First-principles data

Compound; Symmetry; Functional; V/N [A^3/atom]; expt.
Pb4Te3I2; C2/m; r2SCAN+rVV10; 37.7; -
Co3InC; Pm-3m; r2SCAN meta-GGA; 11.2; -
SrCu2GaAl2; Cmcm; r2SCAN meta-GGA; 18.1; -
Cs2NaMnF6; C2/m; r2SCAN+U; 17.2; -
CaLa2In3; P-3m1; r2SCAN meta-GGA; 30.2; -
Li4MnTi3S8; R-3m; r2SCAN meta-GGA; 16.4; -
Mn3(AsO4)2 (manganese(II) arsenate); P2_1/c; r2SCAN+U; 13.2; volume = 13.09 Å³/atom (296 K, diffraction)
CsLaBeSe3; Cmcm; r2SCAN+rVV10; 31.4; -